Within r²SCAN+D3, fluorite CdF2 (Fm-3m) is found to have a high-frequency dielectric constant of 2.65. Experimentally, it has an electronic permittivity of 2.4.
Sn2K2S5 (C2/c) was studied in HSEsol, where its calculated min. direct gap equals 2.68 eV.
Li2B4O7 (I41cd) was studied in r²SCAN, where its C33 equals 48.4 GPa, its C44 equals 57.7 GPa and its C66 equals 58.4 GPa. Experimentally, it has a C33 of 55.4 GPa (tetragonal), a C44 of 57.4 GPa and a C66 of 48.2 GPa (single crystal, 298 K, plate resonance).
SmBiW2O9 (Pnma) was studied in r²SCAN+D4, where its atomic volume equals 14 A^3/atom. Experimentally, it has a volume of 14.09 Å³/atom (293 K, diffraction).
Ag2KPS4 (I-42m) was studied in PBE+D3, where its a equals 6.596 Å and its c-axis lattice parameter equals 8.070 Å. Experiment gives it a = 6.647, c = 8.169 Å (diffraction).
Within r²SCAN0, chalcopyrite MgSiP2 (I-42d) is found to have a ΔEf of -0.6 eV atom⁻¹.
AgHf (P4/nmm) was studied in AM05, where its atomic volume equals 19 A^3/atom.
InTi2C MAX phase was studied in GGA-PBE, where its compression modulus equals 127 GPa. Experimentally, it has a bulk modulus of 148 GPa (211 MAX phase, hexagonal, powder, 300 K, high-pressure synchrotron XRD in DAC).
ScF3 (Pm-3m) was studied in vdW-DF2, where its ΔEf equals -4.3 eV atom⁻¹. Experimentally, it has a formation enthalpy of -396 kcal/mol (298 K).
Within revPBE, luberoite (Pt5Se4) is found to have an a of 6.701 Å, a cell parameter along the b axis of 4.714 Å, a c-axis lattice parameter of 11.338 Å and an angle β between lattice vectors a and c of 101.59 degrees. Measurements on Pt5Se4 (P21/c) find a = 6.584, b = 4.602, c = 11.1 Å (single crystal, X-ray diffraction, on the paper's own axes).
Within r²SCAN0, scacchite (MnCl2) is found to have an atomic volume of 24 A^3/atom.
ThCr2Si2-type Pd2BaAs2 was studied in vdW-DF3-opt2, where its ΔEf equals -0.8 eV atom⁻¹.
RbCu2VS4 (Ama2) was studied in LAK, where its ΔEf equals -1.0 eV atom⁻¹.
Within r²SCAN, Ba3V2O8 (R-3m) is found to have a calculated min. direct gap of 4.34 eV. When Ba3V2O8 (R-3m) is measured, the optical gap is 3.57 eV (powder, diffuse reflectance edge).
Within r²SCAN0, Cu3BiS3 (P2_12_12_1) is found to have a ΔEf of -0.4 eV atom⁻¹. Measurements on Cu3BiS3 (P212121) find a formation enthalpy of -209.9 kJ/mol (298 K, EMF).
K2Ca(CO3)2 (R-3m) was studied in PBEsol, Reuss's bound at 300 K, on the crystal relaxed again in that, where its compression modulus equals 36 GPa. Measurements on K2Ca(CO3)2 (R-3m) find a bulk modulus of 48.8 GPa (single crystal, 298 K, single-crystal synchrotron XRD in helium to 6 GPa).
Within SCAN, trippkeite (CuAs2O4) is found to have an a of 8.626 Å and a c-axis lattice parameter of 5.544 Å. Experiment gives CuAs2O4 (P42/mbc) a = 8.592, c = 5.573 Å (tetragonal trippkeite (schafarzikite type), crystal structure determination).
covellite CuS (P63/mmc) was studied in BEEF-vdW, where its magnetic moment per atom equals 0.0 μB per atom.
kotoite (Mg3B2O6) was studied in RPBE, where its atomic volume equals 10 A^3/atom. When Mg3B2O6 (Pnnm) is measured, the volume is 9.29 Å³/atom (diffraction).
Within LAK, B2 IrAl (Pm-3m) is found to have a ΔEf of -1.1 eV atom⁻¹. In experiments on it, the formation enthalpy is -185.5 kJ/mol (powder, direct synthesis calorimetry).
cubic Laves phase Fe2Zr was studied in r²SCAN+D4, where its G_iso equals 85.8 GPa, its E_iso equals 213 GPa, its isotropic Poisson ratio ν equals 0.240, its C11 equals 233 GPa, its C12 equals 88.0 GPa and its C13 equals 88.0 GPa. Experimentally, Fe2Zr (Fd-3m) has a shear modulus of 73.9 GPa (polycrystal, sound velocities), a Young's modulus of 186 GPa (polycrystal, sound velocities) and a Poisson's ratio of 0.26 (polycrystal, derived from the sound-velocity E and G of Okada et al.).
MnGeO3 (Pbca) was studied in rVV10, where its a equals 5.534 Å, its cell parameter along the b axis equals 19.512 Å and its c-axis lattice parameter equals 9.321 Å. When it is measured, a = 5.477, b = 19.267, c = 9.248 Å (diffraction, on the paper's own axes).
rhombohedral CsGeCl3 (R3m) (on the r2SCAN+rVV10 structure) was studied in DD-r²SCANH with spin-orbit coupling, where its calculated VBM–CBM gap equals 3.2 eV.
trigonal ZrLi2F6 was studied in HSE, where its a equals 4.988 Å and its c-axis lattice parameter equals 4.661 Å. As measured, it has a = 4.97, c = 4.66 Å.